* tetragonal intermetallic ZrCrRu<sub>2</sub> in P4/mmm: DFT (PBEsol) total magnetic moment per atom 0.55 Bohr magnetons per atom
* monoclinic In<sub>2</sub>Ga<sub>4</sub>N<sub>3</sub>As<sub>3</sub> in Cm: r2SCAN meta-GGA formation energy -0.10 eV/atom
* alpha-Si<sub>3</sub>N<sub>4</sub>, sulfur-for-nitrogen substitution (site 2 of 4), on 1 of 16 sublattice sites: HSE06+D3(BJ) computed max. energy gap near E<sub>F</sub> 4.240 eV, computed gap between the highest occupied and lowest unoccupied levels 0.000 eV, net magnetic moment of the simulation cell (spin only) 1 μ_B, largest local magnetic moment (spin contribution) 0.041 μ_B [experimental value: undoped Si3N4 (P31c): optical gap 5.6 eV (powder, diffuse reflectance edge)]
* cubic perovskite CsZnF<sub>3</sub>: PET-MAD-S 1.6 (machine-learned potential) cell volume per atom 15.0 Å³/atom
* PbTiO3 in P-1, Sb substituting for Pb, 1 in 8: DFT (PBEsol) (remark: doubtful) net magnetic moment of the simulation cell (spin only) 0.333 μ_B, largest local magnetic moment (spin contribution) 0.062 μ_B
* monoclinic ordered Cd<sub>0.4</sub>Zn<sub>0.6</sub>S<sub>0.8</sub>Se<sub>0.2</sub> in Cm, neutral sulfur monovacancy (next to 1 Cd and 3 Zn), vs. pure elements, 30 atoms/cell: PBE+D2 (remark: doubtful: it includes the strain energy of another functional's geometry) formation enthalpy 3.22 eV
* orthorhombic LiHS in Pmc2<sub>1</sub>, manganese-for-lithium substitution, doped with 25% manganese: r2SCAN meta-GGA net magnetic moment of the simulation cell (spin only) 4 μ_B, largest local magnetic moment (spin contribution) 3.878 μ_B
* orthorhombic HCu<sub>2</sub>PO<sub>5</sub> in Pnnm: RPBE (remark: doubtful: the cell isn't fully relaxed) formation energy -1.13 eV/atom [experimental value: formation enthalpy -1384 kJ/mol (powder, 298.15 K, acid-solution calorimetry in 5 N HCl)]
* cubic potassium hydride (KH) in Fm-3m, (1 1 0) surface plane, 11.9 Å thick film: vdW-DF-C09 E<sub>surf</sub> 0.44 J/m2
* trigonal Pt<sub>3</sub>S<sub>2</sub>Se<sub>4</sub> in P-3m1, aluminum-for-platinum substitution (next to 6 Se), on 1 of 12 sublattice sites: PBE+D3(BJ) density of states N(E) averaged over approximately E<sub>F</sub> ± 0.4 eV 0.190 states/eV per atom
* orthorhombic Na<sub>2</sub>SiO<sub>3</sub> in Cmc2<sub>1</sub>, neutral oxygen monovacancy (4-fold site), vs. pure elements, 36 atoms/cell: MACE-MPA-0 (machine-learned potential) formation enthalpy 6.32 eV
* hexagonal strontium aluminum silicide (SrAlSi) in P-6m2, neutral strontium monovacancy, vs. pure elements, 24 atoms/cell: MS2 (remark: doubtful: it includes the strain energy of another functional's geometry) formation enthalpy 2.59 eV